Simulation summary

Q: What does MACE-MPA-0 (machine-learned potential) give for AlW8 (space group I4/mmm)?
A: The energy of formation is 0.03 eV per atom.

Q: What does DFT-PBEsol give for Mg2TiSiN4 (space group Pmn21) (+1.5% biaxial strain in the (001) plane)?
A: The volume is 11.6 Å³ per atom.

Task: estimate the DFT-PBEsol result for ZrGeO4 (space group Cmmm) (remark: without LO-TO splitting).
Answer: top optical phonon 781 cm⁻¹
Measurements on ZrGeO4 (I41/a) find a highest zone-centre phonon of 802 cm⁻¹ (powder, Raman spectroscopy).

Q: What does DFT (r2SCAN) give for Co2 Cu3 Ni6 Ru4 (space group No. 12) (under uniaxial strain of -2.25% in the [010] direction)?
A: The net moment is 0.47 μB per atom.

Task: estimate the PBEsol+D3(BJ) result for Al1 La1 Se2 (space group No. 8) (remark: doubtful: it includes the strain energy of another functional's geometry).
Answer: energy of formation -1.39 eV per atom

Q: What does rVV10 give for Co1 Ge1 Pt1 Si3 (space group No. 160) (remark: doubtful: it includes the strain energy of another functional's geometry)?
A: The energy of formation is -0.25 eV per atom.

Q: What does r2SCAN+SOC give for Al4 Au3 Ge1 La2 (space group No. 115) (under uniaxial strain of -2% in the [100] direction)?
A: The density of states within about 0.2 eV of the Fermi level is 0.356 states/eV per atom, the energy relative to the unstrained cell is 2.962 meV/atom and the uniaxial stress, positive in tension is -2.299 GPa.

Q: What does DFT-PBEsol give for O1 Sr1 Te1 Zn1 (space group No. 186)?
A: The mean electron mass is 0.18 electron masses.

Task: estimate the DFT (r2SCAN) result for Ag2 Cu4 Ni1 (space group No. 160) (at p = 5 GPa).
Answer: volume 12.7 Å³ per atom

Task: estimate the HLE16 result for Ca2 O10 P2 U1 (space group No. 12) (remark: doubtful).
Answer: hole mass (harmonic mean over directions) 3.887 m_e

Q: What does PBEsol+DMFT give for Ba3 Fe1 O9 Ta2 (space group No. 164) (+3% biaxial strain parallel to (0001), zero out-of-plane strain)?
A: The largest lasting moment of a d shell in the paramagnet is 3.868 μB and the largest instantaneous moment of a d shell is 3.888 μB.

Task: estimate the DFT (r2SCAN) result for Al2 As3 In4 N3 (space group No. 156) (at p = 3 GPa).
Answer: volume 19.0 Å³ per atom

Q: What does hybrid DFT (HSE06) give for α-quartz silica (space group No. 154)?
A: The computed band gap is 7.71 eV.
When it is measured, the band gap is 9.0 eV (quartz, approximate).

Task: estimate the DFT (r2SCAN) result for S5 Sn1 Te1 V2 (space group No. 156).
Answer: net moment 0.22 μB per atom

Q: What does LAK give for C1 F1 N1 (space group No. 59) (at p = 1.5 GPa)?
A: The computed smallest direct gap is 5.904 eV.

Task: estimate the PET-OMAD-S (machine-learned potential) result for Ag1 C2 K1 (space group No. 131).
Answer: energy of formation 0.48 eV per atom

Task: estimate the DFT-PBEsol result for Np1 Sb1 Te1 (space group No. 129).
Answer: density 10.16 g/cm³, mean distance to the nearest neighbour 3.069 Å, lattice constant a 4.250 Å, lattice constant c 8.801 Å and mean distance from the Np site to its 9 nearest neighbours 3.166 Å

Q: What does PET-OMat-S (machine-learned potential) give for Ir5 Si3 (space group No. 65) (remark: without LO-TO splitting)?
A: The top optical phonon is 446 cm⁻¹.

Task: estimate the r2SCAN+rVV10 result for Au1 Co1 O2 (space group No. 194) (under uniaxial strain of -1.5% in the [0001] direction).
Answer: energy relative to the unstrained cell 3.005 meV/atom and uniaxial stress, positive in tension -5.987 GPa

Task: estimate the AM05 result for Hf3B2N (space group P-3m1) (+2.4% uniaxial strain along [0001], other dimensions held).
Answer: density of states within about 0.2 eV of the Fermi level 0.334 states/eV per atom

Task: estimate the SevenNet-0 (machine-learned potential) result for Cr4GaTe4Se4 (space group F-43m).
Answer: lowest optical phonon at the zone centre (negative if imaginary) 54.79 cm⁻¹

Q: What does HISS give for Ag2 Co1 Ge1 Se4 (space group No. 31) (udud magnetic order)?
A: The net moment is 0.00 μB per atom.

Task: estimate the AK13 result for ScGaInYN4 (space group Pm).
Answer: mean electron mass 0.47 electron masses

Task: estimate the hybrid DFT (HSE06) result for Al7 Co1 Mo1 Ta2 (space group No. 8).
Answer: energy of formation -0.23 eV per atom